DFT results

AlAuB4 in P6/mmm, No. 191 (at 12 GPa) was studied in CHGNet 0.3.0 (machine-learned potential), where its volume equals 9 Å³/atom.
Na5CuAs2 in R-3m was studied in r²SCAN, where its volume equals 22 Å³/atom.
Within HSE06, TaIrCu4 in F-43m, No. 216 is found to have a volume of 13 Å³/atom.
Ir3Cd7 in Im-3m, No. 229 (-1.5% biaxial strain in the (111) plane) was studied in PBEsol, where its volume equals 20 Å³/atom.
Within Stillinger-Weber (force field), Cd2Zn4S5Te in P3 is found to have a volume of 23 Å³/atom.
Within MACE-MPA-0+D3(BJ) (machine-learned potential), C4H5NO4Se in P-1, No. 2 is found to have a volume of 11 Å³/atom.
Within rev-vdW-DF2, P in Cmme is found to have a volume of 18 Å³/atom. Experiment gives P (Cmce) a volume of 19.03 Å³/atom (293 K, diffraction).
SnSi3C2Ge2 in Cm, No. 8 (at 1.5 GPa) was studied in LDA, where its volume equals 16 Å³/atom.